Simulation summary

[GFN1-xTB (tight binding)] WMo3S8 [No. 44], biaxial ε_∥ = -1%, (010) plane (remark: doubtful: it relaxed to a cell whose proportions differ from the given one's by over 8%): calculated minimum direct energy gap = 1.372 eV
[GW (G0W0 from PBEsol)] Ga2PI [No. 160]: calculated minimum direct energy gap = 1.394 eV
[vdW-DF2] cubic RbPbCl3, at p = 1 GPa: calculated minimum direct energy gap = 2.058 eV
[PBE0@PBE] h-BN [P63/mmc], -0.8% uniaxial strain along [0001]: calculated minimum direct energy gap = 5.479 eV [experiment: BN (hexagonal layered, P63/mmc): smallest direct gap = 6.36 eV (film, 300 K, photocurrent excitation spectroscopy)]
[PBE0@PBE] zinc-blende HfC, under uniaxial strain of -1.2% in the [111] direction (remark: doubtful: the step to a band edge, which was taken from another method's bands, may not hold here): calculated minimum direct energy gap = 1.470 eV
[PBEsol] ZnSiN2 [R3m], -3% biaxial strain in the (10-10) plane: calculated minimum direct energy gap = 0.639 eV
[HSE06@PBE] ZnSO4 [No. 62]: calculated minimum direct energy gap = 5.934 eV
[r2SCAN+D3(BJ)] TeI2 [No. 136]: calculated minimum direct energy gap = 1.030 eV
[TPSS] CaPbTi2O6 [No. 123]: calculated minimum direct energy gap = 1.606 eV
[GW (G0W0 from PBE)] cubic perovskite YAlO3, at p = 15 GPa: calculated minimum direct energy gap = 5.378 eV
[HSEsol] zinc-blende BP [F-43m]: calculated minimum direct energy gap = 4.331 eV [experiment: BP (F-43m): smallest direct gap = 4.25 eV (film, photo- and electroreflectance)]
[HSEsol] 2H-CuScO2 [P63/mmc]: calculated minimum direct energy gap = 3.805 eV [experiment: CuScO2 (3-layer polytype, R-3m): optical gap = 3.88 eV (powder, UV-vis absorption spectra)]